Simulation summary

| crystal | symmetry | case | theory | remark | result | lab value |
|---|---|---|---|---|---|---|
| Sc$_{3}$ZrP$_{4}$ | Pm$\bar{3}$m, no. 221 | - | r2SCAN+rVV10 | - | bulk modulus 116 GPa | - |
| Cu$_{3}$PSe$_{4}$ (copper selenophosphate) | I$\bar{4}$2m, no. 121 | - | HSE06+D3 | - | calculated least direct gap 1.40 eV; calculated band gap with spin-orbit coupling 1.25 eV; density 5.65 g/cm³; energy above competing phases 7 meV/atom | Cu3PSe4 (Pmn21): band gap = 1.35 eV (optical band gap) |
| Sc$_{12}$Co$_{2}$IrInSi$_{2}$ | Immm, no. 71 | - | r²SCAN | - | shear modulus 53 GPa; Young's modulus 132 GPa | - |
| ScGeO (100) surface | P4/nmm, no. 129 | - | r²SCAN | - | surface energy 1.1 J/m2 | - |
| Zn$_{2}$SiO$_{4}$ (zinc silicate) | I$\bar{4}$2d, no. 122 | - | HSE06 | - | energy of formation -2.2 eV/atom | Zn2SiO4 (R-3): formation enthalpy = -1644 kJ/mol |
| Ca$_{2}$CdO$_{3}$ | Fddd, no. 70 | - | r2SCAN+rVV10 | - | net moment 0.0 μB/atom | - |
| NbO(AsO$_{4}$) | P4/n, no. 85 | O-site F | the study of a defect in HSE06 (with r2SCAN's lattice and size correction) | - | dopant donor level below the conduction-band bottom, by HSE06 1.72 eV; defect's acceptor level by HSE06, above the valence-band top 3.33 eV; defect's deepest level by HSE06, from the nearer band edge 1.72 eV | - |
| AgCu$_{2}$TaTe$_{2}$S$_{2}$ | Cmm2, no. 35 | - | r²SCAN | - | shear modulus 19 GPa; Young's modulus 47 GPa | - |
| Ba$_{4}$La(BO$_{3}$)$_{3}$Te | C222$_{1}$, no. 20 | - | HSE06 | - | calculated least direct gap 4.37 eV | - |
| Ba$_{3}$GeO | Pnma, no. 62 | - | r²SCAN | - | shear modulus 22 GPa; Young's modulus 56 GPa | - |
| Hf$_{2}$Ta$_{4}$Rh$_{5}$Ir$_{2}$Sb$_{7}$ | P1, no. 1 | neutral Rh vacancy, in the rhodium-rich limit | r²SCAN | - | defect formation energy 3.4 eV | - |
| Y4O5Se | P-3m1 | - | HSE06 | - | calculated least direct gap 3.50 eV; calculated band gap with spin-orbit coupling 3.10 eV | - |
| LiSr$_{2}$TcO$_{6}$ | I4/m, no. 87 | - | r²SCAN | - | calculated band gap 1.4 eV | - |
| MgCdZn2S4 | I-4 | - | r2SCAN+rVV10 | - | density 3.83 g/cm³; energy above competing phases 24 meV/atom; cohesive energy 3.44 eV/atom | - |
| LiNbO2 | P-6m2 | neutral Nb vacancy, Nb-rich | r²SCAN | - | defect formation energy 3.4 eV | - |
| Pb3Ti2O7 | Pmm2 | - | r2SCAN+rVV10 | - | energy of formation -2.4 eV/atom | - |
| La2IrTa3O12 | P21 | (100) surface | r²SCAN | - | surface energy 1.4 J/m2 | - |
| Fe$_{2}$AlSi | Fm$\bar{3}$m, no. 225 | - | r²SCAN | the magnetic order is undecided | largest atomic moment 0.20 μB; magnetisation 0.10 T; size of the spin polarisation at Fermi level 54 %; lead of parallel spins over the best other order 2.9 meV per magnetic atom | - |
| BiRuO$_{4}$ | P2$_{1}$/c, no. 14 | - | r²SCAN | - | density 8.21 g/cm³; energy above competing phases -19 meV/atom; cohesive energy 4.52 eV/atom | - |
| Cu$_{4}$ScSe$_{4}$ (01$\bar{1}$1) surface | P$\bar{3}$m1, no. 164 | - | r²SCAN | - | work function 4.8 eV | - |
| TiNi$_{3}$Zn$_{4}$ (01$\bar{1}$2) surface | R$\bar{3}$m, no. 166 | without spin polarization | PBEsol | - | surface energy 1.6 J/m2 | - |
| Th3P4-type zirconium(IV) nitride | - | - | DD-r2SCANH with spin-orbit coupling | - | calculated band gap 1.5 eV | band gap = 1.6 eV (cubic (c-Zr3N4)) |
| IrCu$_{2}$Zn (0001) surface | R3m, no. 160 | slab: large | BEEF-vdW, on RPBE's structures | - | adsorption energy of O by BEEF-vdW 0.46 eV; adsorption energy of CO by BEEF-vdW -0.67 eV; adsorption energy of O less that of CO by BEEF-vdW 1.13 eV | - |
| Cd$_{2}$Sn$_{3}$O$_{8}$ | P4$_{3}$32, no. 212 | - | the study of doping limits (r2SCAN, against HSE06's band edges) | - | p-type doping limit above the valence-band top 2.53 eV; n-type doping limit below the conduction-band bottom -1.48 eV | - |
| TbB$_{3}$O$_{6}$ (terbium metaborate) | C2/c, no. 15 | (010) face | r²SCAN | - | surface energy 0.7 J/m2 | - |
| Cu$_{2}$SiSe$_{3}$ (110) surface | Cc, no. 9 | - | r²SCAN | - | surface energy 0.3 J/m2 | - |
| K2PtP2 | Cmcm | - | r2SCAN+rVV10 | - | shear modulus 14 GPa; Young's modulus 36 GPa | - |
| Cs$_{2}$SnTeSe$_{2}$ | C2/m, no. 12 | - | HSE06 | - | calculated band gap 2.5 eV | - |
| CsIr$_{3}$O$_{6}$ | P6$_{3}$/m, no. 176 | - | r²SCAN | the magnetic order is undecided | net moment 0.1 μB/atom | - |
| Lu4Ta12O35S | Cm | - | r2SCANh | - | energy of formation -3.2 eV/atom | - |
| Ca3Cd2O5 | C2/m | - | HSE06 | - | calculated band gap 3.7 eV | - |
| Cs$_{3}$Ag$_{14}$Cd$_{10}$ | P$\bar{3}$, no. 147 | - | r2SCAN+rVV10 | - | energy of formation 0.0 eV/atom | - |